Task: estimate the r²SCAN result for HfZrMo4O16 (Pm) (+0.8% biaxial strain parallel to (001)).
Answer: lattice parameter a 7.374 angstrom, unit cell dimension b 5.938 angstrom, lattice constant c 9.119 angstrom, mass density 3.783 g/cc, average nearest-neighbor distance 1.785 angstrom and shortest Mo nearest-neighbour distance 1.695 angstrom

Q: What does HSE give for PbZn2SnTe4 (Pmmm)?
A: The calculated bandgap energy is 0.00 eV.

Q: What does r²SCAN+SOC give for La2AsSe (P4/mmm) (remark: doubtful: it includes the strain energy of another functional's geometry)?
A: The E − E(Pmmn ordering) is 3.224 meV atom⁻¹.

Q: What does RPA@r²SCAN give for LaZrSbO6 (P312) (remark: doubtful: it includes the strain energy of another functional's geometry)?
A: The heat of formation is -2.88 eV per atom.

Q: What does r²SCAN give for Al4ZrTi2O12 (R-3) (+1.5% uniaxial strain along [11-20])?
A: The average Poisson strain is -0.434 %.

Q: What does HSE give for Ag2Cu2O3 (I41/amd) (under 6 GPa) (remark: doubtful)?
A: The largest local spin magnetic moment μ_spin is 0.689 μB.

Q: What does mBEEF give for Nb5B6 (Cmmm) (-2.4% biaxial strain parallel to (100))?
A: The D(E) averaged from about 0.4 eV below to about 0.4 eV above EF is 0.252 states/eV per atom.

Task: estimate the PET-OMAD-S (machine-learned potential) result for HfTi2SiC4 (P3m1).
Answer: V/N 12.9 Å³/atom

Task: estimate the AM05 result for La2Ir4GeSi3 (P-4m2) (-3.6% biaxial strain parallel to (001)).
Answer: D(E) averaged from about 0.2 eV below to about 0.2 eV above EF 0.599 states/eV per atom

Q: What does r²SCAN give for La4FeCuCo2Ge8 (Cm) (-1.5% biaxial strain parallel to (001))?
A: The maximum first-shell La–neighbour separation r_max is 3.721 angstrom and the out-of-plane strain ε⊥ for the (001) orientation is 1.183 %.

Task: estimate the MACE-MPA-0 (machine-learned potential) result for Li5PO5 (C2/m).
Answer: shear modulus (VRH average) 80.23 GPa, E_VRH 189.1 GPa, ν (Hill average) 0.179, aggregate compressional wave velocity VP 8.888 km/s, vt (polycrystal) 5.560 km/s and Debye temperature from elastic wave velocities 894.4 K

Q: What does r²SCAN+rVV10 give for C8H18N2O4 (C2/m)?
A: The V/N is 7.9 Å³/atom.
Measurements on C8H18N2O4 (C2/m) find a volume of 8.38 Å³/atom (298 K, diffraction).

Task: estimate the MACE-MPA-0 (machine-learned potential) result for Ni7Ga (I4/mmm).
Answer: heat of formation -0.13 eV per atom

Q: What does r²SCAN+SOC give for SnGe5 (P21/m) (+1.5% biaxial strain in the (001) plane)?
A: The D(E) averaged from about 0.4 eV below to about 0.4 eV above EF is 0.048 states/eV per atom.

Q: What does MS-PBEl give for Mg4La2AuAg (Amm2) (Amm2-type order, 44% pairs of dissimilar atoms) (remark: doubtful: it includes the strain energy of another functional's geometry)?
A: The configurational energy relative to the ordered Amm2 structure containing 67% unlike pairs is -1.258 meV atom⁻¹.

Task: estimate the PBEsol+DMFT result for VSn2PtS8 (P-3m1).
Answer: calculated bandgap energy 0.00 eV